DFT results

formula, space group, system, functional, remark, result, expt.
Nb4InGeN2, P-6m2, -, TPSS, doubtful: it includes the strain energy of another functional's geometry, heat of formation -0.7 eV/atom, -
K2PdH6, Fm-3m, -, MACE-MPA-0 (machine-learned potential), -, lowest zone-centre optic mode frequency (negative when imaginary) 117.3 cm-1, -
PdMg5, P-62m, -, r²SCAN, -, V/N 19 Å^3/atom, -
HfAg2, P4/nmm, at 7.5 GPa, r²SCAN, without LO-TO splitting, highest Γ-point phonon frequency 184 cm-1, -
Sc3MnIn2, P4/mmm, -, MACE-MPA-0 (machine-learned potential), -, bulk modulus B 52 GPa, -
trilithium arsenide, Fm-3m, -, r²SCAN, doubtful, V/N 14 Å^3/atom, Li3As (P63/mmc): volume 16.27 Å³/atom (diffraction)
Hf4CoSi, I422, -, GAM, -, heat of formation -0.5 eV/atom, -
Cd4Zn4S7Se, P3m1, -, PET-OMat-S (machine-learned potential), -, bulk modulus B 57 GPa, -
germanium(IV) oxide, I4/m, -, HSE06, -, V/N 11 Å^3/atom, GeO2 (P42/mnm): volume 9.23 Å³/atom (diffraction)
V2MoCr, F-43m, +3% biaxial strain in the (001) plane, PET-OMat-S (machine-learned potential), -, V/N 14 Å^3/atom, -
ZrPb2, Cmcm, -, PBEsol, -, lowest zone-centre optic mode frequency (negative when imaginary) 44.65 cm-1, -
PtNi3Se6, R3, -, HSE06, -, calculated band gap E_g 0.0 eV, -
In5GaS8, I-4, at 8 GPa, r²SCAN, -, lattice parameter along the a axis 8.467 Å; c 7.555 Å; density 5.521 g cm⁻³; ⟨d_NN⟩ 2.514 Å; shortest bond length from In to its first coordination sphere 2.513 Å; maximum first-shell bond length around indium 2.793 Å, -
NaLiCdSiS2Se2, P1, -, r²SCAN, -, conduction-band effective mass 0.25 m_0, -
MgCuTeF, P4/nmm, -, PET-MAD-S 1.6 (machine-learned potential), -, heat of formation -1.5 eV/atom, -
tantalum(IV) selenide, R-3m, -2.25% uniaxial strain along [11-20], r2SCAN+D3(BJ), without LO-TO splitting, highest Γ-point phonon frequency 273 cm-1, -
Mo3S3Se2Te, Cm, -, MACE-MPA-0+D3(BJ) (machine-learned potential), -, heat of formation -0.8 eV/atom, -
chalcopyrite silver aluminium diselenide, I-42d, -, LDA, -, V/N 23 Å^3/atom, volume 23.83 Å³/atom (diffraction)
Ti8CuRuRh2, I4/mmm, -, r²SCAN, -, lowest zone-centre optic mode frequency (negative when imaginary) 117.2 cm-1, -
Ag3Al5, P-6m2, -, LDA, -, V/N 16 Å^3/atom, -
KCdP, P-6m2, -, PET-OMAD-S (machine-learned potential), -, lowest zone-centre optic mode frequency (negative when imaginary) 88.30 cm-1, -
KAlSeTe, I212121, "+3.6% uniaxial strain along [010], other dimensions held", r²SCAN, -, "elastic strain energy 6.788 meV/atom; uniaxial stress (+ tensile, − compressive) 1.779 GPa", -
Hf3Ta3Sn2, R32, -, optB88-vdW, -, DOS near E_F (about ±0.4 eV) 1.092 states/eV per atom; largest normal-mode wavenumber at the simulation cell's Brillouin-zone center 191.6 cm-1, -
CrCoNi2, P4/mmm, -, LDA, doubtful: it includes the strain energy of another functional's geometry, heat of formation 0.0 eV/atom, -